Q: What does PBEsol give for Hf substituting for Ti in TiSiC2 (P63mc) (1 in 8)?
A: The cell parameter a is 3.235 angstrom, the lattice constant c is 10.35 angstrom, the average distance from the dopant site to its 4 nearest neighbors is 2.099 angstrom and the per-atom volume change ΔV/V<sub>0</sub> is 1.476 %.

Task: estimate the PBE result for a Sr substitutional on Rb (Sr<sub>Rb</sub>) (20-fold site) in Hf<sub>2</sub>O<sub>5</sub>Rb<sub>2</sub> (P4/mmm) (substituted fraction x = 1/8).
Answer: cell parameter a 4.084 angstrom, lattice constant c 9.023 angstrom, average distance from the dopant site to its 20 nearest neighbors 3.181 angstrom and per-atom volume change ΔV/V<sub>0</sub> -0.331 %

Task: estimate the PBEsol result for BaS<sub>3</sub>Ta (P6<sub>3</sub>/mmc).
Answer: cell parameter a 6.805 angstrom, lattice constant c 5.648 angstrom, ρ<sub>calc</sub> 6.077 g/cm3, mean distance to the closest neighbouring atom 2.659 angstrom and shortest interatomic distance d<sub>min</sub> 2.473 angstrom
When BaS3Ta (P63/mmc) is measured, a = 6.846, c = 5.744 Å (X-ray diffraction) and the density is 5.8 g/cm³ (hexagonal, BaVS3 type).

Q: What does PBE give for a Bi substitutional on Mo (Bi<sub>Mo</sub>) in a sheet of MoSSe (substituted fraction x = 1/12)?
A: The cell parameter a is 3.329 angstrom, the thickness between the outermost atoms is 3.312 angstrom, the average distance from the dopant site to its 6 nearest neighbors is 2.770 angstrom and the change in the in-plane area per atom is 4.981 %.

Q: What does PBE give for ordered Mg<sub>0.25</sub>Zn<sub>0.75</sub>O (Pm)?
A: The cell parameter a is 5.684 angstrom, the lattice parameter b is 3.296 angstrom, the lattice constant c is 10.54 angstrom and the lattice angle β of the conventional cell is 90.10 degrees.

Q: What does PBEsol give for a Sn substitutional on Sb (Sn<sub>Sb</sub>) (site 5 of 6) in ordered In<sub>0.5</sub>Al<sub>0.5</sub>Sb (P3m1) (substituted fraction x = 1/18)?
A: The cell parameter a is 4.489 angstrom, the lattice constant c is 21.91 angstrom, the average distance from the dopant site to its 4 nearest neighbors is 2.694 angstrom and the per-atom volume change ΔV/V<sub>0</sub> is -0.089 %.

Task: estimate the PBEsol result for GeLi<sub>2</sub>O<sub>4</sub>Zn (Pc).
Answer: cell parameter a 5.040 angstrom, lattice parameter b 5.426 angstrom, lattice constant c 8.089 angstrom and lattice angle β of the conventional cell 128.3 degrees
In the lab, it shows b = 5.45 Å (single crystal, single-crystal diffraction, on the paper's own axes).

Q: What does PBE give for Si substituting for P (3-fold site) in InBP2 (R3m) (under -1% of biaxial strain in the (0001) plane (on the ordered crystal's own axes), 1 in 14)?
A: The cell parameter a is 3.646 angstrom, the lattice constant c is 19.12 angstrom, the average distance from the dopant site to its 3 nearest neighbors is 2.199 angstrom and the per-atom volume change ΔV/V<sub>0</sub> is 0.580 %.

Q: What does PBEsol give for Cd<sub>2</sub>MnS<sub>3</sub> (Imm2)?
A: The cell parameter a is 4.052 angstrom, the lattice parameter b is 12.10 angstrom, the lattice constant c is 5.696 angstrom, the ρ<sub>calc</sub> is 4.472 g/cm3, the mean distance to the closest neighbouring atom is 2.424 angstrom and the shortest interatomic distance d<sub>min</sub> is 2.370 angstrom.

Task: estimate the PBEsol result for ordered Cd<sub>0.5</sub>Mg<sub>0.5</sub>Cl<sub>2</sub> (I-4).
Answer: cell parameter a 5.594 angstrom and lattice constant c 11.03 angstrom

Task: estimate the PBEsol result for NaO<sub>2</sub>Tl (R-3m).
Answer: cell parameter a 3.368 angstrom and lattice constant c 16.50 angstrom
In the lab, it shows a = 3.35, c = 16.52 Å (α-NaFeO2 type).

Q: What does PBE give for a B substitutional on Si (B<sub>Si</sub>) (site 3 of 5) in ordered Si<sub>0.5</sub>Ge<sub>0.5</sub> (Cm) (substituted fraction x = 1/15)?
A: The cell parameter a is 13.05 angstrom, the lattice parameter b is 3.909 angstrom, the lattice constant c is 9.610 angstrom, the average distance from the dopant site to its 4 nearest neighbors is 2.102 angstrom and the per-atom volume change ΔV/V<sub>0</sub> is -3.120 %.

Task: estimate the PBE+D3(BJ) result for AlAsBN (P-6m2).
Answer: cell parameter a 3.249 angstrom, lattice constant c 6.528 angstrom, ρ<sub>calc</sub> 3.525 g/cm3, mean distance to the closest neighbouring atom 1.876 angstrom and average distance from As to its 3 nearest neighbors 1.876 angstrom

Task: estimate the r2SCAN+D3(BJ) result for BiSb3Te6 (P1).
Answer: cell parameter a 4.305 angstrom, lattice parameter b 7.463 angstrom and lattice constant c 10.72 angstrom

Task: estimate the r2SCAN result for a C substitutional on P (C<sub>P</sub>) in ordered GaP<sub>0.5</sub>As<sub>0.5</sub> (Pmn2<sub>1</sub>) (substituted fraction x = 1/8).
Answer: cell parameter a 3.882 angstrom, lattice parameter b 7.790 angstrom, lattice constant c 5.498 angstrom, average distance from the dopant site to its 4 nearest neighbors 2.025 angstrom and per-atom volume change ΔV/V<sub>0</sub> -3.099 %

Q: What does PBEsol give for a Hf substitutional on Ti (Hf<sub>Ti</sub>) in Al<sub>9</sub>NbTi<sub>2</sub> (C2/m) (substituted fraction x = 1/6)?
A: The cell parameter a is 9.421 angstrom, the lattice parameter b is 3.827 angstrom, the lattice constant c is 11.48 angstrom, the average distance from the dopant site to its 12 nearest neighbors is 2.848 angstrom and the per-atom volume change ΔV/V<sub>0</sub> is 0.977 %.

Q: What does r2SCAN+D3(BJ) give for ordered In<sub>0.5</sub>Ga<sub>0.5</sub>Se<sub>0.75</sub>Te<sub>0.25</sub> (R3m)?
A: The cell parameter a is 3.958 angstrom and the lattice constant c is 50.11 angstrom.

Q: What does PBEsol give for GeSi<sub>3</sub>TiV (C2)?
A: The cell parameter a is 4.709 angstrom, the lattice parameter b is 8.140 angstrom, the lattice constant c is 4.845 angstrom, the ρ<sub>calc</sub> is 5.232 g/cm3, the mean distance to the closest neighbouring atom is 2.508 angstrom and the average distance from V to its 10 nearest neighbors is 2.640 angstrom.

Task: estimate the PBEsol result for InGa2Al3As6 (Pm).
Answer: cell parameter a 7.046 angstrom, lattice parameter b 4.065 angstrom and lattice constant c 9.959 angstrom

Q: What does rev-vdW-DF2 give for ordered W<sub>0.5</sub>Mo<sub>0.5</sub>STe (P-6m2)?
A: The cell parameter a is 3.344 angstrom and the lattice constant c is 13.20 angstrom.

Task: estimate the PBE+D3(BJ) result for a Zn substitutional on Ga (Zn<sub>Ga</sub>) in ordered In<sub>0.5</sub>Ga<sub>0.5</sub>Se (R3m) (substituted fraction x = 1/7).
Answer: cell parameter a 3.910 angstrom, lattice constant c 23.89 angstrom, average distance from the dopant site to its 4 nearest neighbors 2.523 angstrom and per-atom volume change ΔV/V<sub>0</sub> -1.114 %

Task: estimate the PBE result for a Si substitutional on Sb (Si<sub>Sb</sub>) in ordered AlP<sub>0.5</sub>As<sub>0.25</sub>Sb<sub>0.25</sub> (R3m) (substituted fraction x = 1/4).
Answer: cell parameter a 4.013 angstrom, lattice constant c 39.95 angstrom, average distance from the dopant site to its 4 nearest neighbors 2.427 angstrom and per-atom volume change ΔV/V<sub>0</sub> -2.014 %

Task: estimate the LDA result for an As substitutional on Te (As<sub>Te</sub>) in MnTe<sub>2</sub> (Pa-3) (substituted fraction x = 1/16).
Answer: cell parameter a 6.191 angstrom, average distance from the dopant site to its 3 nearest neighbors 2.473 angstrom and per-atom volume change ΔV/V<sub>0</sub> -1.009 %

Q: What does r2SCAN give for a Sb substitutional on Se (Sb<sub>Se</sub>) in ordered CdS<sub>0.5</sub>Te<sub>0.25</sub>Se<sub>0.25</sub> (Pmm2) (substituted fraction x = 1/4)?
A: The cell parameter a is 4.365 angstrom, the lattice parameter b is 8.535 angstrom, the lattice constant c is 6.203 angstrom, the average distance from the dopant site to its 4 nearest neighbors is 2.772 angstrom and the per-atom volume change ΔV/V<sub>0</sub> is 1.194 %.

Task: estimate the r2SCAN result for Al substituting for Sn in SnGeO4 (P-421m) (1 in 4).
Answer: cell parameter a 4.550 angstrom, lattice constant c 6.006 angstrom, average distance from the dopant site to its 6 nearest neighbors 1.932 angstrom and per-atom volume change ΔV/V<sub>0</sub> -3.192 %

Task: estimate the PBE result for Ta10Ge3Si3 (Fmm2).
Answer: cell parameter a 9.353 angstrom, lattice parameter b 12.05 angstrom and lattice constant c 9.352 angstrom

Task: estimate the PBEsol result for Hf3ZrO8 (Amm2).
Answer: cell parameter a 3.561 angstrom, lattice parameter b 7.120 angstrom and lattice constant c 10.29 angstrom

Q: What does PBE+D3(BJ) give for BiS<sub>4</sub>Ta (P-6m2)?
A: The cell parameter a is 3.461 angstrom and the lattice constant c is 12.30 angstrom.

Q: What does PBEsol give for ordered In<sub>0.5</sub>Al<sub>0.5</sub>P<sub>0.5</sub>Sb<sub>0.5</sub> (R3m)?
A: The cell parameter a is 4.213 angstrom and the lattice constant c is 21.08 angstrom.

Task: estimate the PBE result for MnN<sub>2</sub>Si (Pna2<sub>1</sub>).
Answer: cell parameter a 5.230 angstrom, lattice parameter b 6.426 angstrom and lattice constant c 5.112 angstrom
When MnN2Si (Pna21) is measured, a = 5.271, b = 6.521, c = 5.071 Å (diffraction, on the paper's own axes).

Q: What does PBEsol give for a sheet of HfSnSe4?
A: The cell parameter a is 3.763 angstrom, the mean distance to the closest neighbouring atom is 2.674 angstrom, the thickness between the outermost atoms is 3.167 angstrom, the average distance from Sn to its 6 nearest neighbors is 2.716 angstrom and the average distance from Hf to its 6 nearest neighbors is 2.669 angstrom.

Q: What does PBEsol give for Se substituting for I in β-AgI (P63mc) (1 in 18)?
A: The cell parameter a is 4.525 angstrom, the lattice constant c is 7.427 angstrom, the average distance from the dopant site to its 4 nearest neighbors is 2.515 angstrom and the per-atom volume change ΔV/V<sub>0</sub> is -1.754 %.